Calculated properties

compound, symmetry, case, method, result, experiment
tetragonal CdO₂Sn, "P4mm, no. 99", at a pressure of 4 GPa, optB88-vdW, calculated lowest direct bandgap 0.951 eV, -
O₂Ti(B), -, "-3% (001) biaxial strain, out-of-plane dimension fixed", DFT-PBEsol, calculated lowest direct bandgap 3.235 eV, "unstrained TiO2 (anatase, I41/amd): smallest direct gap 3.5 eV"
orthorhombic AgMnO₂, "Cmcm, no. 63", "(001) biaxial strain, ε = +3%", DFT-PBEsol, net magnetic moment μ 1.00 μB per atom, -
tetragonal O₂PbSeZr, "P4/mmm, no. 123", -, DFT-PBE, electron effective mass 0.13 m₀, -
cubic O₆SnSrTi₂, "Fm-3m, no. 225", -, SevenNet-0 (machine-learned potential), lowest ω_opt(Γ) (< 0 if imaginary) -191.8 1/cm, -
hexagonal AsSc, "P6₃/mmc, no. 194", NiAs-type input structure, MACE-MPA-0 (machine-learned potential), volume per atom 21.5 Å3/atom, AsSc (Fm-3m): volume 20.39 Å³/atom (diffraction)
B3 AlP, -, -, PET-OMat-S (machine-learned potential), isotropic shear modulus μ (Hill approximation) 47.73 GPa; E_Hill 119.9 GPa; elastic modulus C11 125.8 GPa; elastic modulus C12 60.12 GPa; elastic modulus C44 61.32 GPa; Hill-averaged Poisson ratio 0.256, -
tetragonal double perovskite CdO₆Sr₂W, -, -, DFT-r2SCAN, a-axis length 5.724 angstrom; cell length c 8.326 angstrom; density ρ 6.910 g/cc; average nearest-neighbour interatomic distance 2.082 angstrom; closest interatomic contact involving tungsten 1.917 angstrom, -